Calculations on Y6AlGaN2 (yttrium aluminum gallium nitride) [Fm-3m] with r2SCAN yield a V/N of 21.5 Å³ per atom.

With MACE-MPA-0+D3(BJ) (machine-learned potential), we obtain for ZnAl2SiP4 [I-42m] a V/N of 19.7 Å³ per atom.

Calculations on Ti2VCN2 [I4/mmm] with optB88-vdW yield a V/N of 9.4 Å³ per atom.

With HSE12s, we obtain for InBSb2 [P-4m2] (+1% axial strain in the [100] direction) a V/N of 25.6 Å³ per atom.

With PBEsol, we obtain for ScAgCd2 intermetallic [Fm-3m] a V/N of 19.1 Å³ per atom.

Calculations on Sc3Pt2Ga intermetallic [P4/mmm] with PBEsol yield a V/N of 17.5 Å³ per atom.

Calculations on L12 TiPt3 [Pm-3m] with r2SCAN-L yield a V/N of 15.4 Å³ per atom. Measurements on it find a volume of 14.80 Å³/atom (diffraction).

Calculations on La4Mg3Ga intermetallic [R-3m] (pressure: 3 GPa) with vdW-DF2 yield a V/N of 29.4 Å³ per atom.